DFT results

O$_3$RbV (Pbcm) was studied in r2SCAN+U, where its atomic volume equals 17.2 Å³ per atom. In the lab, it shows a volume of 17.18 Å³/atom (diffraction). CuTe$_3$Y$_4$ (Cmmm) was studied in r2SCAN+rVV10, where its net spin moment equals 0.05 μB per atom. Within HSE06 with spin-orbit coupling where it matters, over all directions, wurtzite-stannite Ag$_2$HgSe$_4$Sn (carriers: electrons) is found to have an electron effective mass of 0.07 m_0. Within HSE06, Ba3Sc2O5Se (P4/mmm) is found to have a calculated energy gap of 3.44 eV.